{"compound": "BaLaCuTe3", "space_group": "Cmcm", "method": "r²SCAN", "mean atomic volume [A^3/atom]": 34, "experiment": "BaLaCuTe3 (Pnma): volume 32.60 Å³/atom (diffraction)"}